Computed values

Calculations on FeMn3Pt3 (#1) with PBEsol yield a D(E) averaged from about 0.4 eV below to about 0.4 eV above E_F of 1.005 states/eV per atom and a maximum local spin moment of 3.326 μB.
With LDA, we obtain for RbFeCl3 (#221) a D(E) averaged from about 0.4 eV below to about 0.4 eV above E_F of 0.852 states/eV per atom and a maximum local spin moment of 3.201 μB. Experimentally, RbFeCl3 (P63/mmc) has an ordered moment of 2 μB (for Fe, 1.6 K, neutron powder diffraction).
With LAK, we obtain for MnFe5Al6 (P4/mmm) (remark: doubtful: the cells may be in different spin or electronic states, so their differences needn't come from the stated change) a D(E) averaged from about 0.4 eV below to about 0.4 eV above E_F of 0.813 states/eV per atom and an electron spin polarization in an energy window around E_F of -54.99 %.
With PBEsol, we obtain for HfZr3Ti3Ga (#156) a D(E) averaged from about 0.4 eV below to about 0.4 eV above E_F of 1.065 states/eV per atom.